DFT results

Heusler Co2TiAl [Fm-3m] by revPBE+D3 -> unit-cell parameter a 5.732 Å; vs experimental value: a = 5.847 Å (L2_1 (Heusler))
LaIr2 [Fd-3m] by revTPSS -> unit-cell parameter a 7.644 Å; vs experimental value: a = 7.688 Å (C15 Cu2Mg type)
Ga2GeNa2S6 [Fdd2] by HSEsol -> unit-cell parameter a 12.485 Å, b-axis lattice constant 22.431 Å, c lattice constant 7.303 Å; vs experimental value: a = 12.405, b = 22.73, c = 7.274 Å (293 K, diffraction, on the paper's own axes)
alpha-CsCl [Pm-3m] by optB86b-vdW -> unit-cell parameter a 4.089 Å; vs experimental value: a = 4.121 Å (CsCl type, 298 K, X-ray diffraction)
uvarovite (Ca3Cr2O12Si3) by revTPSS -> unit-cell parameter a 12.035 Å; vs experimental value: a = 11.999 Å (garnet, 299 K, X-ray diffraction)
K3NaSe8Sn3 [P4/nbm] by r2SCAN+D4 -> unit-cell parameter a 8.153 Å, c lattice constant 13.742 Å
double perovskite AgBr6Cs2Tl by optB86b-vdW -> unit-cell parameter a 11.101 Å; vs experimental value: a = 11.08 Å
Cs3Nb2AsSe11 [Cc] by PBE0 -> unit-cell parameter a 15.491 Å, b-axis lattice constant 14.332 Å, c lattice constant 10.398 Å, interaxial angle β 96.81 degrees
Ba2CuO6Te [C2/m] by RPBE (remark: it relaxed far from the starting structure) -> unit-cell parameter a 11.142 Å, b-axis lattice constant 5.766 Å, c lattice constant 10.312 Å, interaxial angle β 104.64 degrees
C16 NiZr2 [I4/mcm] by RPBE -> unit-cell parameter a 6.550 Å, c lattice constant 5.292 Å; vs experimental value: a = 6.47, c = 5.24 Å (CuAl2 type, X-ray diffraction)
o-PSi by vdW-DF2 -> unit-cell parameter a 3.610 Å, b-axis lattice constant 21.134 Å, c lattice constant 14.314 Å; vs experimental value: a = 3.526, b = 20.563, c = 13.666 Å (293 K, diffraction, on the paper's own axes)
Os2Si3 [Pbcn] by DFT-r2SCAN -> unit-cell parameter a 11.188 Å, b-axis lattice constant 8.963 Å, c lattice constant 5.591 Å; vs experimental value: a = 11.094, b = 8.927, c = 5.551 Å (diffraction, on the paper's own axes)
Mn3O8Ta2 [I41/a] by vdW-DF-cx -> unit-cell parameter a 11.201 Å, c lattice constant 9.770 Å; vs experimental value: a = 11.273 Å (tetragonal anion-deficient fluorite-related, 300 K, powder neutron diffraction)
orthorhombic GeRh by optB86b-vdW -> unit-cell parameter a 5.686 Å, b-axis lattice constant 3.309 Å, c lattice constant 6.440 Å; vs experimental value: a = 5.7, b = 3.25, c = 6.48 Å (diffraction, on the paper's own axes)
CsCl-type CuSc by BEEF-vdW -> unit-cell parameter a 3.271 Å; vs experimental value: a = 3.257 Å (experimental lattice constant quoted from earlier work)
MnO4W [P2/c] by DFT-PBEsol -> unit-cell parameter a 4.706 Å, b-axis lattice constant 5.696 Å, c lattice constant 4.963 Å, interaxial angle β 91.07 degrees; vs experimental value: a = 4.83, b = 5.76, c = 4.994 Å (X-ray diffraction, on the paper's own axes)